Compound & Symmetry & System & Theory & Result & experiment \\
\hline
Mo2SSe2Te & P3m1 & Sb substituting for Te, 1 in 4 & PBE+D3(BJ) & lattice parameter a 3.299 Å; cell length c 12.68 Å; ⟨d$_{NN}$⟩ (dopant site, 3-fold coordination) 2.775 Å; ΔV/V (per-atom volumes) -0.472 % & - \\
Zn$_3$CdCl$_6$Br$_2$ & P3m1, No. 156 & - & PET-MAD-S 1.6+D3(BJ) (machine-learned potential) & Hill-averaged shear modulus G$_H$ 12.47 GPa; VRH-averaged elastic modulus E 32.21 GPa; elastic constant C$_{11}$ 70.90 GPa; elastic constant C$_{12}$ 32.50 GPa; elastic constant C$_{13}$ 8.71 GPa; elastic constant C$_{33}$ 27.01 GPa & - \\
ThAl$_3$ & P6$_3$/mmc, No. 194 & - & r2SCAN & cell volume per atom 21 Å³ per atom & - \\
RuCuAl$_4$ & P4/nmm, No. 129 & - & r2SCAN & average DOS within approximately ±0.4 eV of the Fermi level 0.400 states/eV per atom & - \\
ScInN$_2$ & P4/mmm, No. 123 & (110) surface plane, 9.1 Å film & PBE & electron affinity (EA) 3.5 eV & - \\
PtNi$_2$ & P-3m1, No. 164 & (10-11) surface plane, 10.7 Å film & PBEsol & net magnetic moment μ 0.5 μ_B/atom & - \\
Li$_3$Ag & Fm-3m, No. 225 & neutral vacant Li site (next to 8 Li), 32-atom cell & WC & average DOS within approximately ±0.4 eV of the Fermi level 0.355 states/eV per atom & - \\
Mg3STe2 & P3m1 & (11-20) surface, 4.4 Å film & HSE06@PBE & computed smallest direct gap 3.449 eV & - \\
wurtzite InP & P6$_3$mc, No. 186 & (10-10) surface plane, 3.6 Å film & HSE06@PBE & computed E$_g$ 2.3 eV & InP (P63mc): band gap = 1.42 eV (nanostructure, 300 K, photoluminescence) \\
TiNbC$_2$ & R-3m, No. 166 & (10-10) surface plane, 3.6 Å film & r2SCAN+rVV10 & average DOS within approximately ±0.2 eV of the Fermi level 0.353 states/eV per atom & - \\
SnSi$_5$C$_4$Ge$_2$ & P3m1, No. 156 & Bi atom occupying a Si lattice site (site 4 of 5), 1 in 15 & PW91 & average DOS within approximately ±0.4 eV of the Fermi level 0.150 states/eV per atom & - \\
PbSnTe$_3$ & R3m, No. 160 & - & optB88-vdW & average DOS within approximately ±0.2 eV of the Fermi level 0.513 states/eV per atom & - \\
zinc-blende SiGe & F-43m, No. 216 & - & LDA & cell volume per atom 21 Å³ per atom & - \\
chalcopyrite CuGaSe2 & I-42d & (110) surface, 6.0 Å film & PBE & nearest-neighbor distance averaged over all atoms 2.392 Å; slab thickness between the outermost nuclei 4.607 Å; minimum interatomic distance 2.358 Å & - \\
CdSnS3 & R-3 & (11-20) surface, 13.2 Å film & PBEsol & IP 6.3 eV & - \\
1T-TiS$_2$ & P-3m1, No. 164 & neutral S self-interstitial, under +1% of biaxial strain in the (0001) plane, 27-atom cell & HSE06 & computed largest spacing between adjacent energy levels near the Fermi level 0.828 eV; computed gap between the highest occupied and lowest unoccupied levels 0.828 eV & undoped TiS2 (CdI2 type, P-3m1): band gap = 0.3 eV (single crystal) \\